Simulation summary

Hf3Se4Te2 (space group C2/m, monoclinic), -4.5% isotropic strain within the (100) plane | HSE06+D3(BJ) | computed electronic band gap 0.00 eV
AsBaSc (space group P4/nmm, tetragonal) | MS-PBEl | computed electronic band gap 0.00 eV
BrCl2Cs2Cu2I (space group Amm2, orthorhombic) | optPBE-vdW | computed electronic band gap 1.65 eV
AuIrSc4 (space group P4/mmm, tetragonal), at the lattice parameters of Ti4IrAu | TM | computed electronic band gap 0.00 eV
Au4BiSbSn2 (space group I4/mmm, tetragonal) | WC | computed electronic band gap 0.00 eV
CuSr (space group Cmcm, orthorhombic) | r²SCAN | computed electronic band gap 0.00 eV
cubic perovskite FeO3Sr, +1.5% [001] uniaxial strain | HSE | computed electronic band gap 0.00 eV; vs measured: FeO3Sr (Pm-3m): band gap = 0.0 eV (film, ellipsometry)
CuSn4 (space group Ccce, orthorhombic) | LDA | computed electronic band gap 0.00 eV